Computed values

HSE06 run on defect chalcopyrite HgAl2Se4 (I-4) finished: calculated least direct gap = 2.42 eV, density = 5.17 g/cm³, energy above competing phases = -24 meV/atom; vs observed: HgAl2Se4 (spinel, Fd-3m): density 6.06 g/cm³ (metastable high-pressure phase, X-ray density)
r2SCAN+rVV10 run on orthorhombic As1 N1 Sr3 (No. 62) finished: calculated least direct gap = 1.11 eV
HSE06 run on trigonal Ba2 I2 Te1 (No. 164) finished: calculated least direct gap = 3.63 eV
HSE06 run on IrSbTe (P213) finished: calculated least direct gap = 1.60 eV
HSE06 run on rhombohedral F1 Lu1 O1 (No. 166) finished: calculated least direct gap = 6.58 eV
LDA run on Y2Be2SiO7 (P-421m) finished: calculated least direct gap = 5.27 eV
LDA run on triclinic Li3 Na1 O4 Si1 (No. 1) finished: calculated least direct gap = 3.68 eV
HSE06 run on hexagonal As4 Cl1 Cs1 O6 (No. 191) finished: calculated least direct gap = 4.70 eV
HSE06 run on 4H-PbI2 (No. 186) finished: calculated least direct gap = 2.94 eV; vs observed: PbI2 (P63mc): band gap 2.54 eV (nanostructure, 6 nm, 4 K, band-edge exciton photoluminescence peak wavelength)
HSE06+D3 run on defect chalcopyrite ZnIn2Te4 finished: calculated least direct gap = 1.83 eV, density = 6.00 g/cm³, energy above competing phases = -19 meV/atom; vs observed: smallest direct gap 1.87 eV (reflectivity), density 5.82 g/cm³ (thiogallate)
r2SCAN run on orthorhombic Ag2 Li1 O4 V1 (No. 31) finished: calculated least direct gap = 1.99 eV
HSE06 run on chalcopyrite-type ZnSiP2 finished: calculated least direct gap = 2.00 eV; vs observed: smallest direct gap 2.96 eV (chalcopyrite, 298 K, at Gamma)
HSE06 run on tetragonal Al1 Cs1 Pb2 Te4 (No. 121) finished: calculated least direct gap = 1.28 eV
HSE06 run on trigonal Ca1 Cl6 La1 Na1 (No. 143) finished: calculated least direct gap = 6.09 eV
HSE06 run on ZnPtV2O8 (Pmma) finished: calculated least direct gap = 2.54 eV
HSE06 run on cubic Ag1 Cl6 Cs2 Rh1 (No. 225) finished: calculated least direct gap = 2.28 eV